First-principles data

We ran DFT-PBEsol on rhombohedral CoO2Zn (space group #166) (started as R-3m) (remark: doubtful) and found that its spin polarisation of the electronic states near the Fermi level is -99.73 %.
When beta-CoH2O2 (-1.6% biaxial strain in the (0001) plane) is calculated with optB88-vdW, the spin polarisation of the electronic states near the Fermi level is -99.92 %, the highest spin moment of any atom is 2.611 μ_B, the elastic strain energy is 1.276 meV atom⁻¹ and the average in-plane stress (σxx + σyy)/2 (tensile > 0) is -2.671 GPa.
We ran DFT-PBEsol on cubic FeMgO8Ti4 (space group #216) and found that its spin polarisation of the electronic states near the Fermi level is -25.23 %.
When a sheet of TaVS2Se2 is calculated with WC, the spin polarisation of the electronic states near the Fermi level is 14.05 % and the highest spin moment of any atom is 1.112 μ_B.
We ran DFT-PBE on cubic AlC2GaMn6 (space group #225) (-1.6% uniaxial strain along [111]) and found that its spin polarisation of the electronic states near the Fermi level is -38.33 %, its highest spin moment of any atom is 1.331 μ_B, its elastic strain energy is 2.534 meV atom⁻¹ and its uniaxial normal stress (compression negative) is -4.423 GPa.
When Fe2CoPd3Ni2 (space group Pmmm) (+1.5% biaxial strain in the (100) plane) is calculated with DFT (LDA), the spin polarisation of the electronic states near the Fermi level is -55.50 %, the highest spin moment of any atom is 2.869 μ_B, the elastic strain energy is 4.334 meV atom⁻¹ and the average in-plane stress (σxx + σyy)/2 (tensile > 0) is 3.685 GPa.
When rhombohedral FeInNiO4 (space group #160) is calculated with DFT-PBE, the spin polarisation of the electronic states near the Fermi level is -14.29 %.
When an ultrathin sheet of Se2V (+0.8% biaxial strain in its plane) is calculated with DFT-PBEsol (remark: not the ground state), the spin polarisation of the electronic states near the Fermi level is -10.25 %, the elastic strain energy is 1.261 meV atom⁻¹ and the average in-plane stress (tensile positive) is 0.750 N/m.
When Pr2CuO4 (space group I4/mmm) (-1% uniaxial strain along [100]) is calculated with DFT-PBEsol, the spin polarisation of the electronic states near the Fermi level is 96.01 %, the highest spin moment of any atom is 1.688 μ_B and the uniaxial normal stress (compression negative) is -1.807 GPa. As measured, unstrained Pr2CuO4 (I4/mmm) has an ordered moment of 0.4 μB (for Cu, neutron diffraction).
We ran LAK on orthorhombic HfMoO8TiW (space group #47) and found that its spin polarisation of the electronic states near the Fermi level is 88.93 % and its highest spin moment of any atom is 1.889 μ_B.
When rutile-type MoO2 (on the lattice of PtO2) is calculated with DFT-PBE, the spin polarisation of the electronic states near the Fermi level is 35.36 % and the highest spin moment of any atom is 1.625 μ_B.
When rhombohedral Fe3Li3O8Pd (space group #166) is calculated with DFT-PBEsol, the spin polarisation of the electronic states near the Fermi level is -7.01 % and the highest spin moment of any atom is 3.759 μ_B.
When tetragonal MnSi2Sr (space group #139) (at 8 GPa) is calculated with SCAN, the spin polarisation of the electronic states near the Fermi level is -28.39 % and the highest spin moment of any atom is 2.501 μ_B.
When tetragonal CoO6TiY2 (space group #123) is calculated with DFT-PBEsol (remark: doubtful), the spin polarisation of the electronic states near the Fermi level is 6.70 %.
When hexagonal Al3Co2Sm (space group #191) (+1.5% biaxial strain in the (0001) plane) is calculated with WC, the spin polarisation of the electronic states near the Fermi level is 71.67 % and the highest spin moment of any atom is 5.549 μ_B.
When orthorhombic O4TaV (space group #65) (at 5 GPa) is calculated with DFT-PBEsol, the spin polarisation of the electronic states near the Fermi level is 87.03 % and the highest spin moment of any atom is 1.637 μ_B.